Computed values

* TiWTe8 (P422, no. 89), +2.4% (001) biaxial strain: DFT (PBEsol) calculated Eg 0.00 eV
* CsBMo2O8 (P-3m1, no. 164): DFT (PBE) (remark: doubtful: it includes the strain energy of another functional's geometry) formation energy -1.81 eV/atom
* In3Al2P5 (R3m, no. 160), +2.4% uniaxial deformation along [0001]: HSEsol calculated Eg (direct) 1.784 eV; vs measured: In3Al2P5 (alloy, P63mc): band gap = 2.23 eV (nanostructure, 300 K, photoluminescence)
* SnZr2CGe2 (P3m1): DFT (PBEsol) theoretical density 5.602 g/cm³, ⟨dNN⟩ 2.426 Å, unit cell dimension a 3.837 Å, c lattice constant 21.32 Å
* GeSnO2 (P4mm, no. 99), using the CdSnO2 cell parameters: HSE06@PBE calculated Eg 2.12 eV
* CrH2 (Fm-3m): DFT (PBE) (remark: not the ground state) net magnetic moment μ 0.30 μ_B/atom
* MgCd3Zn2S6 (P3m1, no. 156): PET-MAD-S 1.6 (machine-learned potential) volume per atom 22.9 Å^3/atom
* PbVCSn (P3m1, no. 156): DFT (PBEsol) (remark: doubtful) spin polarization around the Fermi energy 52.48 %
* WMoS6 (Amm2, no. 38), +4.5% equibiaxial strain in (001), other strain components zero: rVV10 energy difference ΔE with respect to the unstrained lattice 33.99 meV/atom, direction-averaged in-plane stress σip (positive for tension) 3.991 GPa
* Sr2HfTiO6 (Amm2), +1.2% shear strain between [001] and [100]: DFT (PBE) (remark: doubtful) hole conductivity effective mass (directional harmonic mean) 1.361 m_e
* InGaP2 (P3m1, no. 156), -3% uniaxial deformation along [1-100]: GFN1-xTB (tight binding) energy difference ΔE with respect to the unstrained lattice 5.693 meV/atom, tension-positive uniaxial stress -2.536 GPa
* ZrSi2O6 (C222, no. 21), +2.4% (001) biaxial strain: DFT (PBEsol) energy difference ΔE with respect to the unstrained lattice 5.842 meV/atom, direction-averaged in-plane stress σip (positive for tension) 2.335 GPa